Within r²SCAN, PdCu2Au3In3 (space group P-62m) is found to have a free-carrier plasma energy without interband screening of 6.61 eV, a minimum Drude plasma frequency over polarization directions of 6.52 eV, a lowest plasmon energy of 10.79 eV, a −ε1/ε2 at 633 nm of 1.5, a total solar absorptance of an opaque surface of 24 % and a luminous transmittance of a 10 nm thick film of 33 %.
Measurements on Co2MnGa (L2_1 full Heusler, Fm-3m) find a saturation moment per atom of 0.975 μB (single crystal, 50 K, vibrating sample magnetometry). Co2MnGa (space group P4/mmm) was studied in r²SCAN, where its saturation magnetisation μ_0M_s equals 1.12 T and its electron spin polarisation at εF equals 3 %.